First-principles data

Formula & Symmetry & System & Method & Remark & Result & experimental value \\
\hline
orthorhombic NiTiSi & - & +3% equibiaxial strain in (100) & LDA & - & mean density of states in a window of roughly ±0.4 eV centred on EF 0.632 states/eV per atom & - \\
NaCdC12 & P6/mmm & - & GGA-PBE & doubtful: it relaxed to a cell whose proportions differ from the given one's by over 8% & mean density of states in a window of roughly ±0.4 eV centred on EF 0.154 states/eV per atom & - \\
orthorhombic ordered Zr0.5Ti0.5Ge & Pmmn, No. 59 & - & WC & - & mean density of states in a window of roughly ±0.4 eV centred on EF 0.466 states/eV per atom & - \\
tetragonal Ti2ZrBa3Se9 & P4mm, No. 99 & +2.4% equibiaxial strain in (100) & GGA-PBEsol & - & mean density of states in a window of roughly ±0.4 eV centred on EF 0.241 states/eV per atom; strain energy 6.107 meV/atom; mean in-plane stress σ∥ (positive = tensile) 1.627 GPa & - \\
cubic NiSbS & P2_13, No. 198 & +2.4% equibiaxial strain in (001), other strain components zero & GGA-PBE & - & mean density of states in a window of roughly ±0.4 eV centred on EF 0.469 states/eV per atom & - \\
tetragonal LiInO & P4/mmm, No. 123 & - & GGA-PBEsol & - & mean density of states in a window of roughly ±0.4 eV centred on EF 0.157 states/eV per atom & - \\
tetragonal Al8Fe4Th & I4/mmm, No. 139 & - & r²SCAN & - & mean density of states in a window of roughly ±0.4 eV centred on EF 0.514 states/eV per atom; spin polarization near the Fermi level -36.41 %; largest local spin magnetic moment μ_spin 2.014 μ_B & ordered moment 1 μB (powder, for Fe, 1.5 K, neutron diffraction) \\
hexagonal WSiC2 & P6_3mc, No. 186 & - & TPSS & - & mean density of states in a window of roughly ±0.4 eV centred on EF 0.435 states/eV per atom & - \\
trigonal Ni4Pt3Ge3Si & P3m1, No. 156 & +1.6% equibiaxial strain in (0001), other strain components zero & r²SCAN & - & mean density of states in a window of roughly ±0.4 eV centred on EF 0.431 states/eV per atom & - \\
cubic W4K3S12 & Im-3m, No. 229 & pressure: 8 GPa & LDA & - & mean density of states in a window of roughly ±0.4 eV centred on EF 0.420 states/eV per atom & - \\
monoclinic ordered Ta0.5Nb2.5Mo3Al2 & C2, No. 5 & -2.4% equibiaxial strain in (001) & GGA-PBE & - & mean density of states in a window of roughly ±0.4 eV centred on EF 0.836 states/eV per atom; strain energy 26.55 meV/atom; mean in-plane stress σ∥ (positive = tensile) -10.86 GPa & - \\
monoclinic Mo2W5C7 & Cm, No. 8 & [001] axis strained uniaxially by +1.2% & r²SCAN & - & mean density of states in a window of roughly ±0.4 eV centred on EF 0.159 states/eV per atom; strain energy 3.160 meV/atom; uniaxial stress (+ tensile, − compressive) 7.903 GPa & - \\
monoclinic ordered Hf0.5Zr0.5N & C2, No. 5 & at the lattice parameters of HfNbN2 & GGA-PBEsol & - & mean density of states in a window of roughly ±0.4 eV centred on EF 0.278 states/eV per atom & - \\
orthorhombic ordered PtGe0.25Si0.75 & Cmc2_1, No. 36 & -0.5% equibiaxial strain in (001) & r²SCAN & - & mean density of states in a window of roughly ±0.4 eV centred on EF 0.240 states/eV per atom; strain energy 0.725 meV/atom; mean in-plane stress σ∥ (positive = tensile) -1.416 GPa & - \\
tetragonal NiFeVSi & I-4m2, No. 119 & pressure: 4 GPa & GGA-PBE & - & mean density of states in a window of roughly ±0.4 eV centred on EF 0.996 states/eV per atom; largest local spin magnetic moment μ_spin 1.100 μ_B & - \\
LaMnSi & P4/nmm & spins alternating (100) planes & LDA & - & mean density of states in a window of roughly ±0.4 eV centred on EF 1.211 states/eV per atom; largest local spin magnetic moment μ_spin 2.032 μ_B & LaMnSi (P4/nmm): ordered moment 3.27 μB (powder, for Mn, 1.4 K, neutron diffraction) \\
tetragonal MnHg & P4/mmm, No. 123 & at the lattice parameters of PtMn & BLYP & - & mean density of states in a window of roughly ±0.4 eV centred on EF 0.786 states/eV per atom; largest local spin magnetic moment μ_spin 3.181 μ_B & unstrained MnHg (Pm-3m): ordered moment 3.7 μB (powder, for Mn, neutron diffraction) \\
orthorhombic ordered Hf0.25Zr0.25Ti0.5N & F222, No. 22 & - & r²SCAN & - & mean density of states in a window of roughly ±0.4 eV centred on EF 0.391 states/eV per atom & - \\
tetragonal Ni9PtFe2 & P4/mmm, No. 123 & - & GGA-PBEsol & - & mean density of states in a window of roughly ±0.4 eV centred on EF 1.073 states/eV per atom; spin polarization near the Fermi level -50.63 %; largest local spin magnetic moment μ_spin 2.805 μ_B & - \\
trigonal Sn4V4Co3 & P3m1, No. 156 & - & GGA-PBEsol & doubtful & mean density of states in a window of roughly ±0.4 eV centred on EF 1.078 states/eV per atom; spin polarization near the Fermi level -19.68 %; largest local spin magnetic moment μ_spin 1.179 μ_B & - \\
Sn4PtTe10 & P-3m1 & at 2 GPa & LDA & - & mean density of states in a window of roughly ±0.4 eV centred on EF 0.538 states/eV per atom & - \\
monoclinic VTa2C3 & C2/c, No. 15 & - & GGA-PBEsol & - & mean density of states in a window of roughly ±0.4 eV centred on EF 0.440 states/eV per atom & - \\
tetragonal MoNb2O6 & P4_2/mnm, No. 136 & [001] axis strained uniaxially by -1.5% & r²SCAN & - & mean density of states in a window of roughly ±0.4 eV centred on EF 0.358 states/eV per atom; strain energy 2.486 meV/atom; uniaxial stress (+ tensile, − compressive) -4.656 GPa & - \\
orthorhombic Nb2CN & Imma, No. 74 & - & PW91 & - & mean density of states in a window of roughly ±0.4 eV centred on EF 0.440 states/eV per atom & - \\